Computed values

Crystal	Space group	System	Method	Remark	Result	lab value
Pb3ZrHfSnO9	Pm, #6	+1% strain applied along the [100] axis	PBEsol	doubtful	electron band mass 0.38 mₑ	-
WMo2	Fmmm	-	LAK	-	DOS near EF (about ±0.2 eV) 0.478 states/eV per atom; mean magnitude of the group velocity on the Fermi surface 7.660 10⁵ m/s	-
Ta5Pt3Si8	Pm, #6	-	r2SCAN	-	volume 15.1 Å3/atom	-
Cs2MnFeS4	Imm2, #44	biaxially strained by -3% in the (001) plane	optB88-vdW	not the ground state	theoretical bandgap 0.00 eV	-
V3Pb4O13Se	R3m, #160	-	PBE+U	-	formation energy per atom -1.85 eV/atom	-
Y2GaSn2As	Amm2, #38	-2.4% strain applied along the [100] axis	PBE	-	d_max from Y to its first coordination shell 3.462 Å; average strain perpendicular to the loading direction 0.661 %	-
BaO	P4/nmm, #129	-	optB88-vdW	-	volume 20.6 Å3/atom	-
TiS	F-43m, #216	-	PBE	-	formation energy per atom -0.95 eV/atom	TiS (hexagonal, P63/mmc): formation enthalpy = -269 kJ/mol (298 K)
ZnSn2GeO4	Cm, #8	biaxially strained by -1.2% in the (100) plane	MACE-MPA-0 (machine-learned potential)	-	volume 16.6 Å3/atom	-
Cu2GeTe3	Imm2	-1% biaxial strain in the (100) plane	PBE	-	theoretical bandgap 0.00 eV	-
MgAl2ZrO6	P4/mmm, #123	-	PW91	-	formation energy per atom -2.90 eV/atom	-
SiGeO4	Cmmm	-	rigid-ion Morse (force field)	-	VRH shear modulus G 150.4 GPa; Hill-averaged Young's modulus 385.6 GPa	-
InYAl2N4	Pm, #6	-	PET-OMat-S (machine-learned potential)	-	lowest zone-centre optic mode frequency (negative when imaginary) 119.5 1/cm	-
AgAsO2	C2/m, #12	-	SevenNet-0 (machine-learned potential)	without LO-TO splitting	highest-frequency Γ mode without LO–TO splitting 754 1/cm	-
K2Na2OBr2	I4/mmm, #139	-	PBE+D3(BJ)	doubtful: it includes the strain energy of another functional's geometry	formation energy per atom -1.53 eV/atom	-
HfSn3O8	C222	-	HSE06	-	theoretical bandgap 4.20 eV	-
BaTiO3	C222_1, #20	+1.5% strain applied along the [001] axis	PET-OMat-S (machine-learned potential)	-	elastic strain energy 2.117 meV atom⁻¹; applied uniaxial stress (σ > 0 for tension) 3.223 GPa	-
delta′-NbN	P63/mmc	started as P63/mmc	PBE	-	length of lattice vector a 2.984 Å; c-axis lattice parameter 5.569 Å; ρ 8.269 g/cm3; average nearest-neighbor distance 2.215 Å; minimum distance from Nb to any other atom 2.215 Å	a = 2.965, c = 5.535 Å (δ', hexagonal); NbN (fcc, Fm-3m): density = 8.47 g/cm³
Ga7BN8	Pm	-	GFN1-xTB (tight binding)	-	Debye temperature ΘD from the average sound velocity 491.1 K	-
wurtzite ZnTe	P6_3mc, #186	-	HSE06@PBE	-	theoretical bandgap 2.23 eV	ZnTe (P63mc): band gap = 2.3 eV (nanostructure, micro-photoluminescence of single nanowires at room temperature)
GeSi2N4	Pm, #6	+3% strain applied along the [010] axis	GFN1-xTB (tight binding)	-	theoretical bandgap 3.84 eV	-
BaGeCl4	P4/nmm, #129	-	HSE06@PBE	-	theoretical Eg (direct) 3.965 eV	-
Sn3SiO8	C2	-	LDA	doubtful: it includes the strain energy of another functional's geometry	formation energy per atom -1.97 eV/atom	-
ScFe2	Fd-3m, #227	-	PBE	-	DOS near EF (about ±0.2 eV) 0.759 states/eV per atom; spin polarization near EF 22.96 %; highest spin moment of any atom 1.703 μ_B	-
Ga3Al5N8	Cm, #8	biaxially strained by -1.5% in the (001) plane	PBE	-	hole effective mass (harmonic mean over directions) 0.652 mₑ	-
GaTe	R3m	-	HSE06@PBE	-	theoretical bandgap 0.86 eV	GaTe (layered, C2/m): band gap = 1.66 eV (300 K)
TaSn2S6	P-3m1, #164	at 3 GPa	LDA	-	DOS near EF (about ±0.2 eV) 0.227 states/eV per atom	-
TiMoN2	P-6m2, #187	+0.5% strain applied along the [0001] axis	PBE	-	theoretical bandgap 0.00 eV	-
SnSSe	P6_3mc, #186	+1.5% (0001) biaxial strain, out-of-plane dimension fixed	GW (G0W0 from PBE)	-	theoretical Eg (direct) 1.513 eV	-
corundum-type In2O3	-	-	PBE	-	formation energy per atom -1.50 eV/atom	formation enthalpy = -925.92 kJ/mol, or -1.9193 eV/atom (α, 298 K)
InB3N2P2	Cm, #8	-	r2SCAN+D3(BJ)	-	formation energy per atom -0.19 eV/atom	-
Ru2Ge	P6_3/mmc, #194	at 4.5 GPa	LDA	-	DOS near EF (about ±0.2 eV) 1.542 states/eV per atom; spin polarization near EF -14.32 %; highest spin moment of any atom 0.289 μ_B	-